Computed values

Se5 Ta1 V1 in Pm, No. 6
functional: PBEsol
volume: 27.4 Å³/atom

Na4RuIrO6 in C2, at 6 GPa
functional: PBEsol
volume: 10.6 Å³/atom

ordered InP0.75Sb0.25 in Cm, No. 8
functional: r2SCAN
volume: 27.9 Å³/atom

vanadium pentoxide in I4/mmm, No. 139, at 8 GPa
functional: SevenNet-0 (machine-learned potential)
volume: 15.0 Å³/atom
experiment: V2O5 (Pmmn) at ambient pressure: volume = 12.80 Å³/atom (292 K, diffraction)

Al1 Ga1 In1 P3 in Cc, No. 9
functional: GFN1-xTB (tight binding)
volume: 23.1 Å³/atom

zirconia in Pa-3, No. 205, at 8 GPa
functional: PET-OMat-S (machine-learned potential)
remark: doubtful: this method may have relaxed the cell to another structure than the given one
volume: 10.8 Å³/atom
experiment: ZrO2 (P21/c) at ambient pressure: volume = 11.74 Å³/atom (diffraction)

Al1 In1 O3 in R32, No. 155
functional: MACE-MPA-0+D3(BJ) (machine-learned potential)
volume: 10.7 Å³/atom

Co3 Ni1 Si4 in P21, No. 4
functional: PBE
volume: 11.1 Å³/atom